First-principles data

## orthorhombic CrNdO3
r²SCAN+U results
K_0: 193 GPa

## Ga2Te5 (101) in I4/m
r²SCAN+rVV10 results
specific surface energy: 0.43 J m-2

## Zr5Sn3Si in P63/mcm
r²SCAN results
shear modulus μ: 79 GPa
Young's modulus of elasticity: 193 GPa

## Ti2Sn in P63/mmc
r²SCAN results
shear modulus μ: 67 GPa
Young's modulus of elasticity: 170 GPa

## Cl5K (001) in P-1
r²SCAN+rVV10 results
specific surface energy: 0.20 J m-2

## Ti2ZnN in Cmcm
r²SCAN results
shear modulus μ: 111 GPa
Young's modulus of elasticity: 272 GPa

## F6Rb3Y in I4/mmm
G0W0 from r²SCAN results
offset of the lowest direct bandgap above the fundamental bandgap in one-shot GW before excitonic corrections: 0.02 eV

## CrMnTi in Amm2
r²SCAN results
K_0: 104 GPa

## Li2SiO3 in Cmc21
HSE06 results
calculated energy gap: 7.23 eV

## Mg5TeSe4 in Immm
HSE06 results
calculated minimum direct band gap: 1.67 eV

## B2O3-II
r²SCAN results
K_0: 174 GPa
experimental value: bulk modulus 169 GPa (powder, synchrotron X-ray diffraction in a diamond anvil cell)

## α-O4SZn
HSE06 results
calculated energy gap: 6.24 eV

## Ba2Se3Zn in Pnma
r²SCAN+rVV10 results
K_0: 42 GPa

## CoCrLiO4 in C2/c
r²SCAN+U results
calculated energy gap: 0.50 eV

## Ti4MoCo in Amm2
r²SCAN results
shear modulus μ: 64 GPa
Young's modulus of elasticity: 167 GPa

## Sc2OSe2 in C2/m
r²SCAN results
V/N: 20.3 A^3/atom